DFT results

orthorhombic HfZr2Co3Zn3In3 (Imm2), ε_biax = +1.5% in the (001) plane; r2SCAN; lattice constant a: 4.564 Å; lattice constant b: 13.68 Å; lattice constant c: 6.221 Å; density: 9.218 g/cm³; mean distance to the nearest neighbour: 2.744 Å; shortest distance from Hf to its first shell of neighbours: 2.728 Å
trigonal CdHg5Te6 (P31m); PBEsol; theoretical band gap: 0.0 eV
rhombohedral SrCu (R-3m), uniaxial [0001] strain of -2%; HSE06; volume: 32 Å³/atom
orthorhombic Ra2Cu4AsP3 (Amm2); PBEsol; density of states within about 0.2 eV of the Fermi level: 0.522 states/eV per atom
orthorhombic Y4OS3 (Cmmm); LDA; volume: 18 Å³/atom
BaHgS2 (R-3m); RS-DDH; theoretical smallest direct gap: 4.717 eV
orthorhombic Ca3Hf2ZrO9 (Cmmm); PBEsol; energy of formation: -3.2 eV/atom
rhombohedral GaSb (R-3m); HSE12s; theoretical band gap: 0.5 eV; vs experimental value: GaSb (F-43m): band gap 0.8 eV (80 K, optical absorption edge)
Co4AlIn2Ge (Pmmm); GAM; volume: 14 Å³/atom
tetragonal Sr4Sb2O (I4mm), uniaxial [001] strain of +1%; PBEsol; volume: 30 Å³/atom
trigonal ScInAlN3 (P3m1), uniaxial [1-100] strain of -1.5%; LDA; theoretical smallest direct gap: 2.107 eV
tetragonal SnSi4C5 (I-4); HSE06; theoretical band gap: 2.5 eV